DFT results

rSCAN run on NbS2, nanosheet finished: work function φ = 6.2 eV
WC run on MoFe2B4 (Immm, orthorhombic), (001) surface, 6.3 Å film finished: work function φ = 4.3 eV
GGA-PBEsol run on ScVGe2Si2 (Amm2, orthorhombic), (010) surface, 3.6 Å film finished: work function φ = 4.2 eV
GGA-PBE run on CoFe (Cmmm), (010) surface, 4.0 Å film finished: work function φ = 4.8 eV
DFT-LDA run on HfSnSe2Te2 (Pm, monoclinic), nanosheet, 2 layers (remark: doubtful) finished: work function φ = 5.2 eV
DFT-LDA run on NiCuSb2 (P-3m1, trigonal), (11-20) surface, 6.1 Å film finished: work function φ = 4.9 eV
GGA-PBEsol run on Ta2MoCN2 (Amm2), (010) surface, 4.5 Å film finished: work function φ = 4.4 eV
PBE+D3(BJ) run on HfTaSe4 (P2/m, monoclinic), nanosheet, 1 layer finished: work function φ = 4.8 eV
r²SCAN run on PdNiInSb (Pmn2_1, orthorhombic), (100) surface, 3.6 Å film finished: work function φ = 4.4 eV
GGA-PBE run on NiAl, (110) film, about 14 Å thick, with Fe for the outermost Al finished: work function φ = 4.7 eV
GGA-PBE run on Ta3Ge4Si2 (C222, orthorhombic), (001) surface, 20.0 Å film finished: work function φ = 4.2 eV
DFT-LDA run on W2MoSi6, thin film exposing the (001) face, about 10 Å thick ({100} on the underlying tetragonal axes) finished: work function φ = 5.1 eV
GGA-PBEsol run on L12 Au3Ni (Pm-3m, cubic), (111) surface, 4.6 Å film finished: work function φ = 5.5 eV
GGA-PBEsol run on B27 TiSi, (100) surface, 9.8 Å film finished: work function φ = 3.0 eV
r²SCAN run on Al2InGaTe3Se (Immm), (010) surface, 14.6 Å film finished: work function φ = 4.2 eV
optB88-vdW run on WMoSi4 (C2/m, monoclinic), (100) surface, 11.8 Å film finished: work function φ = 4.5 eV
DFT-LDA run on TaVH (Fdd2), (010) surface, 6.8 Å film finished: work function φ = 4.4 eV
PBE+D3(BJ) run on TiSnSe4 (P2/m, monoclinic), nanosheet, 2 layers finished: work function φ = 5.7 eV
r²SCAN+D4 run on CaN2 (I4/mmm, tetragonal), (100) surface, 5.3 Å film finished: work function φ = 2.5 eV
GGA-PBE run on Heusler FeCo2In, (110) surface, 8.3 Å film finished: work function φ = 4.4 eV
WC run on body-centered cubic Mo, (110) surface, 4.4 Å film finished: work function φ = 4.5 eV [measured: work function = 4.95 eV ((110) face)]
GGA-PBEsol run on HfZr2CN2 (P-3m1), (10-10) surface, 8.4 Å film finished: work function φ = 3.6 eV
GGA-PBE run on NbPSe (Immm, orthorhombic), (001) surface, 12.4 Å film finished: work function φ = 5.0 eV
r²SCAN+rVV10 run on β-SbO2 (C2/c, monoclinic), (001) surface, 3.9 Å film finished: work function φ = 6.2 eV
PBE+D3(BJ) run on Mo2ReS5Se (Cm, monoclinic), nanosheet, 2 layers (remark: doubtful) finished: work function φ = 4.0 eV
PBE+D3 run on TlAuP2 (R3m), (11-20) surface, 6.1 Å film finished: work function φ = 4.7 eV
r²SCAN+SOC run on ScZrGa2Ge2 (Amm2, orthorhombic), (010) surface, 3.9 Å film finished: work function φ = 4.1 eV
GGA-PBEsol run on NbPt2 (Immm, orthorhombic), (010) surface, 9.9 Å film finished: work function φ = 4.8 eV
DFT-LDA run on GaAlSb2 (R3m), (11-20) surface, 6.5 Å film finished: work function φ = 5.0 eV
BLYP run on NiSi2, thin film exposing the (111) face, about 9 Å thick, with V for the outermost Si finished: work function φ = 3.5 eV
r²SCAN run on Ti2CN (R-3m, rhombohedral), (10-10) surface, 5.2 Å film finished: work function φ = 4.0 eV
GGA-PBE run on Te-I, (0001) surface, 9.9 Å film finished: work function φ = 4.5 eV [measured: Te (hexagonal, P3121): work function = 4.95 eV]